Computed values

Compound; Symmetry; Case; Functional; Remark; Result; measured
BaSrTi2O6; P4/mmm; +1.5% shear strain between [110] and [001]; GGA-PBEsol; doubtful: the result may have an error that comes from the set-up or the analysis; CBM effective mass 0.56 m₀; -
CdMnTe2; Cm; biaxial ε_∥ = +1.5%, (001) plane; GGA-PBE; -; "maximum spin magnetic moment on a single atom 4.183 Bohr magnetons; reciprocal of the direction-averaged inverse hole effective mass 0.320 m₀; E(ε) − E(0) 3.226 meV/atom; average in-plane normal stress (+ tensile, − compressive) 0.995 GPa"; -
In4Se3S; P3m1; -; PET-MAD-S 1.6+D3(BJ) (machine-learned potential); -; "isotropic shear modulus μ (Hill approximation) 16.05 GPa; E_Hill 40.93 GPa; single-crystal elastic constant C11 72.02 GPa; single-crystal elastic constant C12 25.63 GPa; single-crystal elastic constant C13 13.43 GPa; single-crystal elastic constant C33 39.68 GPa"; -
SnC3; P-4m2; -; rev-vdW-DF2; -; "single-crystal elastic constant C33 454.6 GPa; single-crystal elastic constant C44 69.66 GPa; ν_VRH 0.276; empirical-model Hv 15.29 GPa; longitudinal sound velocity v_l (polycrystalline) 7.319 km/s; transverse elastic wave velocity in the polycrystal 4.070 km/s"; -
sinoite (disilicon dinitride oxide); -; 5 GPa; GGA-PBE; -; "longest N–neighbour distance in the first coordination sphere 1.728 Å; relative volume variation -4.029 %"; -
h-boron nitride; -; +1.8% shear deformation between [1-100] and [11-20]; rev-vdW-DF2; -; "E(ε) − E(0) 3.089 meV/atom; τ_shear 6.113 GPa"; -
SnSSe; Cc; -0.8% uniaxial strain along [010]; GLLB-SC; doubtful; reciprocal of the direction-averaged inverse hole effective mass 0.667 m₀; -
GaAlN2; P3m1; P3m1 site ordering, fraction of unlike pairs = 17%; GGA-PBE; -; enthalpy of formation -0.93 eV atom⁻¹; -
Ti3NiSi4; Pm; -; GGA-PBEsol; -; "lattice parameter a 4.940 Å; length of lattice vector b 3.869 Å; c 5.905 Å; density 4.751 g cm⁻³; mean nearest-neighbour (NN) spacing 2.427 Å; interaxial angle β in the conventional cell 103.1 deg"; -
Nd3Tl; Pm-3m; -; r²SCAN; -; enthalpy of formation -0.35 eV atom⁻¹; -
marcasite FeS2; Pnnm; -; r²SCAN; -; Debye temperature from elastic wave velocities 723.4 K; FeS2 (phase not stated): Debye temperature = 645 K (calorimetric, low-temperature limit)
TaSiC2; P63mc; -; GGA-PBEsol; -; average volume per atom 12.1 Å³/atom; -
TiO2; Pnma; -; LDA; doubtful: it includes the strain energy of another functional's geometry; relative energy vs. the Pbca polymorph 99.52 meV/atom; -
CdZnSn2O6; R3; -; PBE0@PBE; -; computed direct band gap 3.421 eV; -
MoPtSi; F-43m; at the lattice parameters of MoNiSi; MACE-MPA-0 (machine-learned potential); -; "longitudinal sound velocity v_l (polycrystalline) 6.054 km/s; transverse elastic wave velocity in the polycrystal 1.807 km/s; Debye temperature from elastic wave velocities 251.0 K"; -
Ni2AuIn3; Cccm; 2.5 GPa; GGA-PBEsol; -; "lattice parameter a 5.252 Å; length of lattice vector b 9.368 Å; c 8.864 Å; density 10.03 g cm⁻³; mean nearest-neighbour (NN) spacing 2.636 Å; minimum distance from Au to its nearest neighbors 2.626 Å"; -
Ru2Pt; P63/mmc; at the lattice parameters of Ru2Ni; GGA-PBEsol; -; "mean nearest-neighbour (NN) spacing 2.517 Å; average distance from the Pt site to its 12 nearest neighbors 2.629 Å"; -
Pb2ZrSnO6; P4/mmm; -; GGA-PBE; -; "density 8.388 g cm⁻³; mean nearest-neighbour (NN) spacing 2.231 Å; lattice parameter a 4.161 Å; c 8.236 Å; average distance from the Sn site to its 6 nearest neighbors 2.065 Å"; -
Ca2SnO4; Pbam; on the lattice of Ca2PbO4; BLYP; -; CBM effective mass 0.37 m₀; -
beryllium sulphate (BeSO4); I-4; -; MACE-MPA-0 (machine-learned potential); -; average volume per atom 12.4 Å³/atom; volume = 11.59 Å³/atom (diffraction)
RuCoNi2Si8; P2/m; -; PET-OMat-S (machine-learned potential); without LO-TO splitting; maximum zone-center phonon frequency (no LO-TO splitting) 383 cm-1; -
cotunnite-type lead difluoride; -; +3.6% (001) biaxial strain, out-of-plane dimension fixed; vdW-DF-cx; -; computed direct band gap 4.524 eV; unstrained PbF2 (cubic, Fm-3m): band gap = 5.0 eV
HfMoN2; P-6m2; -; GGA-PBE; -; "mean density of states in a window of roughly ±0.2 eV centred on E_F 0.636 states/eV per atom; mean Fermi speed 2.775 10⁵ m/s"; -
cobalt monoboride (CoB); Pnma; uniaxial [100] strain of +1%; GGA-PBEsol; doubtful; mean density of states in a window of roughly ±0.2 eV centred on E_F 0.200 states/eV per atom; -